Simulation summary

Within MACE-MPA-0 (machine-learned potential), Na2TeO3 [P-3] is found to have a cell volume per atom of 15.7 Å³ per atom. Measurements on Na2TeO3 (P21/c) find a volume of 14.67 Å³/atom (diffraction).